First-principles data

At the PBE+D3 level, In3GaSe2S2 (P3m1) (remark: doubtful: it includes the strain energy of another functional's geometry) shows a formation energy from the elements of -0.56 eV atom⁻¹.

According to PW91, cubic Laves phase ZrCo2 (nonmagnetic calculation) has a near-Fermi-level density of states (DOS, window half-width ≈ 0.2 eV) of 1.300 states/eV per atom.

At the HSE06@PBE level, Cs4PbSnSe6 (Cm) shows a calculated lowest direct bandgap of 1.877 eV.

According to DFT (LDA), TaW2MoSe8 (Pmm2) (remark: doubtful: it includes the strain energy of another functional's geometry) has a formation energy from the elements of -0.69 eV atom⁻¹.

According to DFT-PBE, NaNO3 (R3m) has a wavenumber of the lowest-lying optical phonon at the Brillouin zone centre (negative if imaginary) of -108.6 1/cm, an average electronic part of the relative permittivity of 2.270, a directionally averaged long-wavelength refractive index of 1.507 and a Δn (ne − no) of -0.242. Experiment gives NaNO3 (R-3c) a size of the birefringence of 0.25 (at 589 nm). Experiment gives NaNO3 (nitratine, R-3c) a refractive index of 1.5 (at 589 nm, mean refractive index).

At the DFT-PBE level, WMo6C7 (Cm) (+2% biaxial strain in the (100) plane) shows a near-Fermi-level density of states (DOS, window half-width ≈ 0.4 eV) of 0.236 states/eV per atom, a ΔE vs. the undeformed cell of 18.33 meV per atom and a mean in-plane normal stress in the tension-positive convention of 13.56 GPa.

At the DFT-HSE06 level, LiCo3O6 (C2/m) shows a magnetic moment of 0.20 Bohr magnetons per atom.

At the DFT-PBE level, CuSe3 (P4/mmm) shows a mean Fermi speed of 11.76 10⁵ m/s.

According to DFT-PBE, fluorite-type strontium fluoride has a calculated lowest direct bandgap of 7.138 eV.

At the DFT-PBE level, ordered Ba0.5Ca0.5ZrO3 (P4/mmm) shows an a-axis length of 4.187 Å, a c lattice constant of 8.370 Å, a crystallographic density Dx of 5.159 g/cm3, a nearest-neighbor distance averaged over all atoms of 2.250 Å and a shortest Zr nearest-neighbor distance of 2.044 Å.

According to PBE+rVV10L, hcp Pt (P63/mmc) has a volume of 15.6 Å^3/atom. As measured, Pt (Fm-3m) has a volume of 15.08 Å³/atom (diffraction).

According to DFT-r2SCAN, NaBiTi2O6 (sodium bismuth titanate) (C2/m) (-1% biaxial strain parallel to (100)) has a volume of 15.1 Å^3/atom.

According to DFT-PBEsol, Cu2GeTe3 (copper germanium telluride) (Imm2) (+2% biaxial strain parallel to (100)) has a near-Fermi-level density of states (DOS, window half-width ≈ 0.2 eV) of 0.198 states/eV per atom, a ΔE vs. the undeformed cell of 5.378 meV per atom and a mean in-plane normal stress in the tension-positive convention of 1.667 GPa.

At the DFT-r2SCAN level, a nanosheet of HfSnS4 shows a wavenumber of the lowest-lying optical phonon at the Brillouin zone centre (negative if imaginary) of 48.98 1/cm.

According to SevenNet-0 (machine-learned potential), Zr3CN2 (P-3m1) (+2% biaxial (0001) strain at constant perpendicular cell length) has a ΔE vs. the undeformed cell of 16.00 meV per atom and a mean in-plane normal stress in the tension-positive convention of 9.730 GPa.

At the PBE+D3(BJ) level, Mo2PS2 (R-3m) (P = 3 GPa) shows a volume of 15.2 Å^3/atom.

At the Stillinger-Weber (force field) level, ordered Cd0.2Hg0.8S (I-4m2) shows a shear modulus (VRH average) of 27.25 GPa, a Young's modulus (Voigt–Reuss–Hill average) of 71.99 GPa, a C11 of 106.4 GPa, a C12 of 40.93 GPa, a C13 of 53.18 GPa and a C33 of 95.55 GPa.

At the PBEsol+D3(BJ) level, CdB2I8 (P-3m1) shows a conduction-band effective mass of 0.29 m_e.

At the WC level, ordered SnS1.4Se0.6 (P3m1) (P3m1-ordered, unlike-pair fraction 20%) (remark: doubtful: it includes the strain energy of another functional's geometry) shows an energy measured from that of the P3m1 ordering with an unlike-pair fraction of 30% of 0.373 meV per atom.

According to HSE06@PBE, MgZn5Se6 (Cm) has a calculated lowest direct bandgap of 2.280 eV.

At the DFT-PBE level, TaRuN2 (P-3m1) shows a near-Fermi-level density of states (DOS, window half-width ≈ 0.4 eV) of 0.595 states/eV per atom, a shear modulus (VRH average) of 125.4 GPa, a Young's modulus (Voigt–Reuss–Hill average) of 330.8 GPa, a C11 of 420.1 GPa, a C12 of 222.8 GPa and a C13 of 219.3 GPa.

At the DFT (LDA) level, WSe3 (P6/mmm) (remark: doubtful: it includes the strain energy of another functional's geometry) shows a formation energy from the elements of 0.23 eV atom⁻¹.

At the DFT-PBEsol level, Zr2SiPb (Pmn21) shows a volume of 20.7 Å^3/atom.

According to DFT-r2SCAN, wurtzite CdS (P63mc) has a crystallographic density Dx of 4.709 g/cm3, an a-axis length of 4.168 Å, a c lattice constant of 6.773 Å and a ⟨dNN⟩ (Cd site, 4-fold coordination) of 2.548 Å. Experiment gives it a density of 4.82 g/cm³ (greenockite, hexagonal) and a = 4.16, c = 6.76 Å (wurtzite, 300 K).